Simulation summary

Q: What does DFT-PBEsol give for Mg2Zn4S3Te3 (space group Cm)?
A: The computed band gap is 0.68 eV.

Q: What does PBE+D3 give for the Tl(Cd) defect in chalcopyrite CdGeP2 (substituted fraction x = 1/8) (remark: doubtful: it includes the strain energy of another functional's geometry)?
A: The substitution energy is 1.30 eV.

Task: estimate the AM05 result for the V(Si)[0] defect (site 2 of 2) in alpha-Si3N4 (space group P31c) (supercell of 28 atoms).
Answer: net spin moment of the cell 4 μB and largest spin moment on one atom 0.568 μB

Task: estimate the PBE+D3(BJ) result for the Se(i)[0] defect in ordered Ta0.25Nb0.75Se2 (space group P3m1) (supercell of 36 atoms).
Answer: largest shift of a host atom 0.332 Å

Task: estimate the DFT (LDA) result for the Se(As) defect in ordered AlP0.5As0.5 (space group R3m) (in-plane biaxial strain of +1.5%, (0001) orientation (pseudocubic {111}), 1-in-7 substitution).
Answer: substitution energy 0.23 eV

Task: estimate the LAK result for Sr3CdIn2Al6Sb3 (space group P31m) (remark: doubtful: it includes the strain energy of another functional's geometry).
Answer: energy of mixing from SrInAl2Sb and SrCdAl2Sb in the P3m1 structure 0.650 meV/atom

Q: What does DFT (LDA) give for CrB-type ZrNi?
A: The density of states within about 0.2 eV of the Fermi level is 0.693 states/eV per atom and the mean Fermi velocity is 3.143 10⁵ m/s.

Task: estimate the DFT-PBE result for a nanosheet of ordered Hf0.5Ti0.5S2 (space group P2/m) (2 layers thick).
Answer: computed band gap 0.31 eV

Q: What does PET-MAD-S 1.6+D3(BJ) (machine-learned potential) give for a nanosheet of In2Ga2Se3Te (space group Pm) (2 layers thick)?
A: The cleavage energy is 0.28 J/m².

Q: What does r2SCAN+D3(BJ) give for CdSn5O6 (space group Pmm2)?
A: The volume is 16.8 Å³ per atom.

Q: What does Stillinger-Weber (force field) give for CdHgTeSe (space group Pm)?
A: The energy of mixing from CdHgTe2 and CdHgSe2 in the P3m1 structure is 7.796 meV/atom.

In the lab, YSb (Fm-3m) shows a volume of 29.28 Å³/atom (diffraction).
Task: estimate the DFT-PBE result for YSb (space group Immm).
Answer: volume 29.9 Å³ per atom